r2SCAN meta-GGA gives Hf₂N₃Ti in Immm a DOS within ~0.2 eV of E_F of 0.377 states/eV per atom. MACE-MPA-0 (machine-learned potential) gives ordered PtNiGe₀.₅Si₁.₅ in Pm (+1% isotropic strain within the (100) plane) an E_strain of 1.755 meV per atom and an average in-plane stress (tensile positive) of 1.958 GPa. DFT (PBEsol) predicts that Co₈NbTi₃ in P-4m2 (under uniaxial strain of +1% in the [110] direction) has an avg. transverse strain ε_T of -0.307 %. DFT-LDA predicts that a sheet of HfSSe (+1.6% uniaxial strain along a shortest lattice vector, other dimensions held) has a conduction band minimum below the vacuum level of 5.29 eV. HSE06 hybrid DFT gives Ag₂NbO₆V in Fm-3m a calculated minimum direct band gap of 1.418 eV. DFT (PBE) predicts that ordered Cd₀.₅Zn₀.₅Al₂O₄ in F-43m (under uniaxial strain of +1.5% in the [110] direction) has a D_calc of 4.715 g cm⁻³, an average nearest-neighbor distance of 1.952 angstrom, a minimum first-shell distance around O of 1.919 angstrom, a first-shell O bond distance (max.) of 2.102 angstrom and an avg. transverse strain ε_T of -0.449 %. DFT-LDA predicts that Ag₃Al₄Cu₃La₂ in Amm2 (remark: doubtful: it includes the strain energy of another functional's geometry) has an enthalpy of formation of -0.34 eV per atom. HSE06@PBE gives ordered Cd₀.₂₅Mg₀.₇₅O in P3m1 a calculated band-gap energy of 2.56 eV. DFT (PBEsol) gives Ce2NiSi3 in P-6m2 (-1.5% uniaxial strain along [11-20]) (remark: doubtful) a DOS within ~0.2 eV of E_F of 1.038 states/eV per atom. DFT (PBEsol) predicts that ZrNbN2 in Fd-3m (remark: doubtful) has a configurational energy (P4/mmm ordering taken as zero) of -24.86 meV per atom. EAM (force field) predicts that Nb (niobium) (under biaxial strain of +1.5% in the (001) plane, other dimensions fixed) has an E_strain of 8.493 meV per atom and an average in-plane stress (tensile positive) of 4.780 GPa. PBE+D3(BJ) predicts that W2SSe3 in P3m1 (+1.5% biaxial strain in the (0001) plane) (remark: doubtful) has a mean electronic dielectric constant ε_∞ of 12.91 and a static refractive index n(0) averaged over directions of 3.592. optB88-vdW predicts that HfZr3C4 in Pm-3m has a DOS within ~0.2 eV of E_F of 0.130 states/eV per atom. HSEsol gives GeC3O8 in C2 (+2% uniaxial strain along [100]) a calculated minimum direct band gap of 6.424 eV. MS2 predicts that Zn2SSe in P3m1 (-4.5% biaxial strain in the (0001) plane, other dimensions held) has a CBM effective mass of 0.16 mₑ. SevenNet-0 (machine-learned potential) gives AlAuO₆Zr₂ in Pmm2 a V/N of 15.1 A^3/atom. DFT (PBE) predicts that an atomically thin sheet of MoTaTe₄ (+2% in-plane biaxial strain) has a DOS within ~0.2 eV of E_F of 0.750 states/eV per atom, an E_strain of 5.800 meV per atom and an average in-plane stress (tensile positive) of 1.336 N/m. DFT (PBEsol) gives C₂Ge₂HfSi₃ in P3m1 (in the PbSi₃C₂Ge₂ lattice) a DOS within ~0.2 eV of E_F of 0.351 states/eV per atom. DFT (PBE) gives GeSiN2O in Cm (+2% uniaxial strain along [010]) an a of 5.635 angstrom, a unit-cell parameter b of 9.350 angstrom, a lattice parameter c of 5.021 angstrom, a D_calc of 3.634 g cm⁻³, an average nearest-neighbor distance of 1.727 angstrom and a minimum first-shell distance around O of 1.656 angstrom. PET-OMat-S (machine-learned potential) predicts that an atomically thin sheet of ordered GeS₀.₅Se₀.₅ (-1.2% in-plane biaxial strain) has an E_strain of 1.803 meV per atom and an average in-plane stress (tensile positive) of -0.601 N/m. DFT (PBE) gives C11b niobium disilicide (remark: without LO-TO splitting) a highest phonon wavenumber at q = 0 (without LO–TO splitting) of 323 1/cm. DFT (PBEsol) gives LaAlO3 in Imma (+2.4% biaxial strain in the (001) plane) an E_strain of 15.04 meV per atom and an average in-plane stress (tensile positive) of 9.186 GPa. PET-OMAD-S (machine-learned potential) gives NaW7 in P-4m2 (+1.5% biaxial strain in the (110) plane) a V/N of 16.2 A^3/atom. MACE-MPA-0 (machine-learned potential) gives InS (indium monosulfide) in Pnnm (remark: doubtful: it relaxed to a cell whose proportions differ from the given one's by over 8%; without LO-TO splitting) a highest phonon wavenumber at q = 0 (without LO–TO splitting) of 304 1/cm. In the lab, it shows a highest zone-centre phonon of 317.6 cm⁻¹ (single crystal, 300 K, Raman scattering).